Compound & Space group & Case & Theory & Volume [Å³ per atom] & measured \\
\hline
Ti2ZnAl & P4/mmm & - & PBEsol & 15.3 & - \\
wurtzite BeTe & P63mc & - & r2SCAN & 22.7 & - \\
La4Ni2Zn2BC & No. 139 & - & HSEsol+SOC & 21.2 & - \\
ScAs3Se6 & No. 160 & - & LDA & 22.0 & - \\
beta-rubidium silanide & - & - & HSE06 & 18.8 & - \\
YSc2InN4 & No. 119 & biaxial ε_∥ = -2.4%, (001) plane & r2SCAN & 12.2 & - \\
RuB2-type osmium diboride & - & - & HSE06 & 9.0 & volume = 9.18 Å³/atom (diffraction) \\
Mg2SiTe3Se & No. 8 & - & PBEsol & 31.7 & - \\
Ra2ZnSO6 & No. 225 & - & HISS & 12.4 & - \\
BiSbSeTe2 & P2/m & - & r2SCAN+rVV10 & 32.1 & - \\
Cu2CdSnTe4 & I-42m & +1.6% uniaxial strain along [001] & r2SCAN+rVV10 & 29.8 & - \\
magnesium molybdate & No. 14 & - & HSE06 & 26.5 & MgMoO4 (C2/m): volume = 13.23 Å³/atom (293 K, diffraction) \\
WMo3Te8 & No. 44 & biaxial ε_∥ = +1.5%, (010) plane & rVV10 & 27.2 & - \\
InGa2Al2As5 & Imm2 & - & AM05 & 23.9 & - \\
lithium hafnate & No. 65 & - & TPSS & 10.6 & - \\
Tl2H2I3Br & Fmm2 & - & HISS & 33.2 & - \\